Mg8SSe7 (No. 156), -4.5% biaxial strain in the (0001) plane, other dimensions held | DFT-PBEsol | effective mass of electrons 0.20 m_0
LiScTaCoCu2Al3 (No. 6), -1.6% biaxial strain in the (001) plane | r2SCAN+SOC | DOS within ~0.2 eV of E_F 0.646 states/eV per atom
Hf2NbSnS8 (P2/m), -1% uniaxial strain along [001] | DFT (LDA) | DOS within ~0.4 eV of E_F 0.275 states/eV per atom
ThZrTiO6 (No. 8), +0.8% uniaxial strain along [100] | r2SCAN+rVV10 | elastic strain energy 0.441 meV per atom | axial stress under uniaxial loading (tensile positive) 1.277 GPa
RhCo2Ni (No. 25) | DFT-r2SCAN (remark: doubtful: it includes the strain energy of another functional's geometry) | ΔE_f 0.00 eV per atom
Ni (Fm-3m) | DFT-PBEsol | volume per atom 10.4 Å3/atom [experimental value: volume = 10.94 Å³/atom (293 K, diffraction)]
ZrMoSi4C6 (No. 25) | PBEsol+DMFT | max. long-lived d moment (PM state) 0.130 Bohr magnetons | largest instantaneous d-electron local moment 1.716 Bohr magnetons | quasiparticle mass enhancement 1.068
Cr5Ir (No. 123), -1% biaxial strain in the (100) plane | DFT-PBEsol (remark: doubtful) | net magnetization 0.08 Bohr magnetons per atom
Rb2VF4 (I4/mmm), spins up-up-down | HLE17 | highest spin magnetic moment among all atomic sites 2.787 Bohr magnetons
Hf2NiCu3AlGa (P3m1), +2.25% biaxial strain in the (0001) plane | PET-OMat-S (machine-learned potential) | volume per atom 15.4 Å3/atom
3R-tungsten disulfide (No. 160), +0.5% uniaxial strain along [1-100] | SevenNet-l3i5+D3(BJ) (machine-learned potential) | volume per atom 17.4 Å3/atom [experimental value: unstrained WS2 (R3m): volume = 17.74 Å³/atom (diffraction)]
Ba2SrCaTe4 (P2/m) | DFT-HSE06 | ΔE_f -1.95 eV per atom
CaCoNiGe2 (No. 119), -1% biaxial strain in the (001) plane | PET-OMat-S (machine-learned potential) | elastic strain energy 0.889 meV per atom | average in-plane normal stress (+ tensile, − compressive) -0.874 GPa
CrGaF6 (P3) | PBEsol+U | net magnetization 0.38 Bohr magnetons per atom
C14H8S6 (No. 14), at 2 GPa | HSE06+D3(BJ) | lowest q = 0 optical phonon frequency ν_opt (minus sign if imaginary) 18.73 1/cm
Bi2Te3-type indium(III) telluride, +2.25% shear strain between [1-100] and [11-20] | HSE06+D3(BJ) | DOS within ~0.2 eV of E_F 0.171 states/eV per atom | elastic strain energy 1.239 meV per atom | shear stress component 0.612 GPa
W4Ru3Ir (No. 42) | SG4 | volume per atom 14.6 Å3/atom
Bi2S2Te (No. 71) | DFT-PBEsol | volume per atom 31.8 Å3/atom
lead pyrotantalate (No. 12) | SCAN (remark: doubtful: it includes the strain energy of another functional's geometry) | ΔE_f -2.41 eV per atom
Ca2FeMoO6 (No. 123) | DFT-PBEsol (remark: doubtful) | DOS within ~0.2 eV of E_F 0.336 states/eV per atom | spin polarization around the Fermi energy -20.26 % | highest spin magnetic moment among all atomic sites 3.074 Bohr magnetons [experimental value: Ca2FeMoO6 (P21/c): ordered moment = 4 μB (for Fe, neutron diffraction)]
Sc3InAlN5 (R3m) | DFT-r2SCAN | hole effective mass (harmonic mean over directions) 0.652 m_0
Li2BeSiTe4 (P1) | SG4 (remark: doubtful: it includes the strain energy of another functional's geometry) | ΔE_f -0.31 eV per atom
Pd2Sn (No. 194) | AM05 | DOS within ~0.2 eV of E_F 0.413 states/eV per atom
AgAuCdSiS4 (No. 82) | GAM | effective mass of electrons 0.19 m_0